Computed values

According to MACE-MPA-0 (machine-learned potential), Cu2In in Cmcm has an atomic volume of 15.5 Å3/atom.
In the lab, AuCu3 (Pm-3m) shows a volume of 13.08 Å³/atom (diffraction). At the EAM (force field) level, L12 AuCu3 shows an atomic volume of 13.0 Å3/atom.
At the r2SCAN level, BiGaO3 in Pmc21 shows an atomic volume of 12.9 Å3/atom.
At the GFN1-xTB (tight binding) level, In3BP4 in Pmm2 shows an atomic volume of 22.4 Å3/atom.
According to r2SCAN, Nb1 Ta4 Ti2 in P-1, no. 2 has an atomic volume of 17.8 Å3/atom.
According to r2SCAN, FeCo3Pt in P21/m has an atomic volume of 12.1 Å3/atom.
At the r2SCAN+D3(BJ) level, Al2 As4 In3 P1 in Imm2, no. 44 shows an atomic volume of 25.2 Å3/atom.
According to r2SCAN+rVV10, MoNi7 in Amm2 has an atomic volume of 10.9 Å3/atom.
At the HSE06 level, In4 Lu1 Ni2 Y1 in Amm2, no. 38 shows an atomic volume of 20.3 Å3/atom.
According to PET-OMat-S (machine-learned potential), Au1 Cu1 Sn1 in P4/nmm, no. 129 has an atomic volume of 18.8 Å3/atom.
At the PBEsol level, Cl2 Cu3 Se2 in I213, no. 199 shows an atomic volume of 21.7 Å3/atom.
At the PBEsol level, Co3 Sc2 Zr1 in P4/mmm, no. 123 shows an atomic volume of 15.0 Å3/atom.
At the MACE-MPA-0 (machine-learned potential) level, Ba3 O1 Si1 in I4/mcm, no. 140 shows an atomic volume of 31.3 Å3/atom.
According to PBEsol, rock-salt HfC in Fm-3m, no. 225 has an atomic volume of 12.2 Å3/atom.
At the MS0 level, Ge1 Si1 W1 in P3212, no. 153 shows an atomic volume of 14.0 Å3/atom.
At the PET-MAD-S 1.6 (machine-learned potential) level, Ag1 Cu1 In2 Te4 in I-42m, no. 121 shows an atomic volume of 32.1 Å3/atom.